## CoPt₃Si₄ (Pm)
GGA-PBE results
formation enthalpy: -0.66 eV atom⁻¹

## Ti₃NiSi₄ (Pm), +1.5% uniaxial strain along [010]
MACE-MPA-0 (machine-learned potential) results
cell volume per atom: 14.0 A^3/atom

## ordered Sn₀.₅Ge₀.₅S₀.₂₅Te₀.₇₅ (Cm), +2% biaxial strain in the (010) plane
GGA-PBE results
a-axis length: 7.849 Å
cell parameter along the b axis: 4.235 Å
unit cell dimension c: 14.57 Å
crystal density: 5.588 g/cc
nearest-neighbor distance averaged over all atoms: 2.831 Å
shortest Sn–neighbor distance in the first coordination shell: 2.774 Å

## Mn₂Fe₂PdNi₃ (Pmmm)
GGA-PBE results
a-axis length: 3.545 Å
cell parameter along the b axis: 3.774 Å
unit cell dimension c: 7.458 Å
crystal density: 8.389 g/cc
nearest-neighbor distance averaged over all atoms: 2.538 Å
shortest Ni–neighbor distance in the first coordination shell: 2.509 Å

## LaAgOSe (P3m1)
SevenNet-l3i5+D3(BJ) (machine-learned potential) results
formation enthalpy: -1.68 eV atom⁻¹

## CaLu₂ZrCu₄ (R3̄m), -1.5% uniaxial strain along [0001]
GGA-PBE results
DOS near E_F (about ±0.2 eV): 0.777 states/eV per atom
E_strain: 1.303 meV/atom
tension-positive uniaxial stress: -1.229 GPa

## InGa₅P₆ (Cm)
PET-MAD-S 1.6 (machine-learned potential) results
cell volume per atom: 21.1 A^3/atom

## ordered Hf₀.₅Zr₀.₂₅Ti₀.₂₅O₂ (Cm)
HSE results
calculated direct gap E_g,dir: 3.665 eV

## InBi (Pmmn)
r²SCAN+D4 results
density of states at the Fermi level: 0.409 states/eV per atom

## Nb2Ti6Si7Ge (Pmmm), at 4 GPa
optB88-vdW results
DOS near E_F (about ±0.4 eV): 0.600 states/eV per atom

## cubic ZrN
GGA-PBE results
DOS near E_F (about ±0.2 eV): 0.341 states/eV per atom
average v_F: 10.00 10⁵ m/s
G_VRH: 149.1 GPa
polycrystalline Young's modulus (Hill): 373.2 GPa
stiffness matrix element C11: 533.8 GPa
stiffness matrix element C12: 108.7 GPa
experimental value: shear modulus 159 GPa (NaCl type), Young's modulus 392 GPa (polycrystal, sound velocity), C11 471 GPa (rock salt), C12 88 GPa (295 K, neutron scattering)

## Au₂Ni₂Pd₂InGe (P3m1), at 6 GPa
GGA-PBEsol results
a-axis length: 2.856 Å
unit cell dimension c: 33.32 Å
crystal density: 12.86 g/cc
nearest-neighbor distance averaged over all atoms: 2.559 Å
shortest Pd–neighbor distance in the first coordination shell: 2.561 Å
longest Pd bond length in the first coordination shell: 2.856 Å